Calculated properties

| formula | symmetry | system | theory | remark | mean atomic volume [Å³/atom] | expt. |
|---|---|---|---|---|---|---|
| Cd4Te3S | Cm | - | DFT (LDA) | - | 31.1 | - |
| GeSi2O6 | C222, #21 | -1% uniaxial strain along [001] | DFT-PBE | - | 15.1 | - |
| ZrMo5N6 | C2/m | +0.8% biaxial strain in the (001) plane | PET-OMAD-S (machine-learned potential) | - | 10.2 | - |
| AlY2LaO6 | P3m1, #156 | - | DFT-PBEsol | - | 12.8 | - |
| MgK2O2 | Immm, #71 | - | DFT-PBEsol | - | 17.9 | - |
| YNbCS | R3m | at 1.5 GPa | PET-MAD-S 1.6 (machine-learned potential) | - | 15.7 | - |
| elemental silver | C2/m, #12 | +2.4% biaxial strain in the (001) plane | EAM (force field) | - | 17.3 | unstrained Ag (Fm-3m): volume = 16.87 Å³/atom (diffraction) |
| HCdOCl | P63mc | +1.2% uniaxial strain along [11-20] | DFT-PBE | - | 16.1 | unstrained HCdOCl (P63mc): volume = 14.87 Å³/atom (diffraction) |
| CdBe3S3Se | R3m, #160 | - | PET-OMat-S (machine-learned potential) | - | 17.6 | - |
| NbHf2N3 | P-3m1, #164 | - | PET-OMat-S (machine-learned potential) | - | 11.5 | - |
| Mg3B2O6 | Pnnm | - | DFT-PBEsol | - | 9.3 | volume = 9.29 Å³/atom (diffraction) |
| VInSr2S6 | Pmm2, #25 | at 4 GPa | DFT-r2SCAN | - | 23.1 | - |
| L12 Ni3Ge | Pm-3m | - | DFT-r2SCAN | - | 11.0 | - |
| MoH | P42/mmc, #131 | - | SevenNet-l3i5 (machine-learned potential) | doubtful: it relaxed to a cell whose proportions differ from the given one's by over 8% | 9.8 | - |
| CdAlGaS4 | P2 | -1% uniaxial strain along [100] | SevenNet-0 (machine-learned potential) | - | 23.4 | - |
| Ni3Sn2Sb2 | C2/m | -0.5% uniaxial strain along [001] | PET-OMat-S (machine-learned potential) | - | 18.4 | - |
| ordered AlP0.4As0.6 | Cm, #8 | - | GFN1-xTB (tight binding) | - | 21.5 | - |
| Al3Cu | R-3m, #166 | +0.5% biaxial strain in the (11-20) plane | DFT-PBE | - | 15.2 | - |
| MgCu2SnSe4 | C2/m | - | DFT-PBEsol | - | 19.5 | - |
| HfZrO4 | Pban | - | DFT-PBE | - | 11.4 | - |
| AlBN2 | P-4m2, #115 | -1% biaxial strain in the (110) plane | r2SCAN+D3(BJ) | - | 7.9 | - |
| HfZr3O8 | P-4m2 | - | DFT-PBE | - | 11.5 | - |
| NiAs-type titanium arsenide | - | - | DFT-r2SCAN | - | 17.7 | - |
| Cd4Hg2Se3Te3 | P3m1, #156 | - | RPBE+D4+SOC | - | 31.6 | - |